Q: What does HSE06 give for Li5Cu4V3S12 in P222 (temperature: 300)?
A: The lattice thermal cond. κ_latt ∥ c (T = 300 K, HSE06, Boltzmann eq.) is 6.51 W m⁻¹ K⁻¹.

Q: What does HSE06 give for ZnThN2 in R-3m (temperature: 300)?
A: The lattice thermal cond. κ_latt ∥ c (T = 300 K, HSE06, Boltzmann eq.) is 23.00 W m⁻¹ K⁻¹.

Q: What does HSE06 give for schiavinatoite (NbBO4) (temperature: 300)?
A: The lattice thermal cond. κ_latt ∥ c (T = 300 K, HSE06, Boltzmann eq.) is 49.43 W m⁻¹ K⁻¹.

Q: What does HSE06 give for Pb2CuGaO4 in P21/c (temperature: 300)?
A: The lattice thermal cond. κ_latt ∥ c (T = 300 K, HSE06, Boltzmann eq.) is 0.61 W m⁻¹ K⁻¹.

Task: estimate the HSE06 result for SnTa2TeO10 in P1 (temperature: 300).
Answer: lattice thermal cond. κ_latt ∥ c (T = 300 K, HSE06, Boltzmann eq.) 14.35 W m⁻¹ K⁻¹

Q: What does HSE06 give for Lu4Ti3O12 in P1 (temperature: 300)?
A: The lattice thermal cond. κ_latt ∥ c (T = 300 K, HSE06, Boltzmann eq.) is 3.92 W m⁻¹ K⁻¹.

Task: estimate the HSE06 result for HfZrO4 in I-4m2 (temperature: 300).
Answer: lattice thermal cond. κ_latt ∥ c (T = 300 K, HSE06, Boltzmann eq.) 5.58 W m⁻¹ K⁻¹

Q: What does HSE06 give for PdPt4S5 in P42/mmc (temperature: 300)?
A: The lattice thermal cond. κ_latt ∥ c (T = 300 K, HSE06, Boltzmann eq.) is 33.14 W m⁻¹ K⁻¹.

Task: estimate the HSE06 result for CuTaO3 in R-3c (temperature: 300).
Answer: lattice thermal cond. κ_latt ∥ c (T = 300 K, HSE06, Boltzmann eq.) 6.01 W m⁻¹ K⁻¹

Task: estimate the HSE06 result for NaAuS in C2/m (temperature: 300).
Answer: lattice thermal cond. κ_latt ∥ c (T = 300 K, HSE06, Boltzmann eq.) 1.97 W m⁻¹ K⁻¹

Task: estimate the HSE06 result for NaNbO2 in P63/mmc (temperature: 300).
Answer: lattice thermal cond. κ_latt ∥ c (T = 300 K, HSE06, Boltzmann eq.) 8.41 W m⁻¹ K⁻¹

Task: estimate the HSE06 result for CaV2O6 in C2/c (temperature: 300).
Answer: lattice thermal cond. κ_latt ∥ c (T = 300 K, HSE06, Boltzmann eq.) 3.43 W m⁻¹ K⁻¹

Task: estimate the HSE06 result for Na2BaGa2O2N2 in P42/m (temperature: 300).
Answer: lattice thermal cond. κ_latt ∥ c (T = 300 K, HSE06, Boltzmann eq.) 9.95 W m⁻¹ K⁻¹

Task: estimate the HSE06 result for Hf2ZrN4 in Cmcm (temperature: 300).
Answer: lattice thermal cond. κ_latt ∥ c (T = 300 K, HSE06, Boltzmann eq.) 7.79 W m⁻¹ K⁻¹

Q: What does HSE06 give for NaAuO2 in C2/m (temperature: 300)?
A: The lattice thermal cond. κ_latt ∥ c (T = 300 K, HSE06, Boltzmann eq.) is 3.93 W m⁻¹ K⁻¹.

Task: estimate the HSE06 result for CuNb3O8 in P-1 (temperature: 300).
Answer: lattice thermal cond. κ_latt ∥ c (T = 300 K, HSE06, Boltzmann eq.) 3.18 W m⁻¹ K⁻¹

Q: What does HSE06 give for NaY2Hf4C2N5 in R-3m (temperature: 300)?
A: The lattice thermal cond. κ_latt ∥ c (T = 300 K, HSE06, Boltzmann eq.) is 3.38 W m⁻¹ K⁻¹.

Task: estimate the HSE06 result for MgBe2N2 in P-3m1 (temperature: 300, grain: 20).
Answer: lattice thermal cond. κ_latt ∥ c (T = 300 K, HSE06, Boltzmann eq.) 29.68 W m⁻¹ K⁻¹

Q: What does HSE06 give for MoGeAs in Cm (temperature: 300)?
A: The lattice thermal cond. κ_latt ∥ c (T = 300 K, HSE06, Boltzmann eq.) is 20.00 W m⁻¹ K⁻¹ and the Δκ_L/κ_L from natural to isotopically pure composition (HSE06, 300 K) is 11.2 %.

Q: What does HSE06 give for gamma-LiBO2 (temperature: 300)?
A: The lattice thermal cond. κ_latt ∥ c (T = 300 K, HSE06, Boltzmann eq.) is 38.12 W m⁻¹ K⁻¹.

Q: What does HSE06+D3 give for Mg2Al2S5 in P-3m1 (temperature: 300)?
A: The lattice thermal cond. κ_latt ∥ c (T = 300 K, HSE06, Boltzmann eq.) is 2.18 W m⁻¹ K⁻¹.

Task: estimate the HSE06 result for GeO2 in Pmn21 (temperature: 300).
Answer: lattice thermal cond. κ_latt ∥ c (T = 300 K, HSE06, Boltzmann eq.) 21.38 W m⁻¹ K⁻¹
In experiments on GeO2 (P42/mnm), the thermal conductivity is 52.9 W/(m K) (film, 1100 nm, along c, 300 K, time-domain thermoreflectance).

Task: estimate the HSE06 result for MgGa2GeN4 in I-42m (temperature: 300).
Answer: lattice thermal cond. κ_latt ∥ c (T = 300 K, HSE06, Boltzmann eq.) 91.96 W m⁻¹ K⁻¹

Q: What does HSE06 give for monoclinic Ba2TiO4 (temperature: 300)?
A: The lattice thermal cond. κ_latt ∥ c (T = 300 K, HSE06, Boltzmann eq.) is 0.93 W m⁻¹ K⁻¹.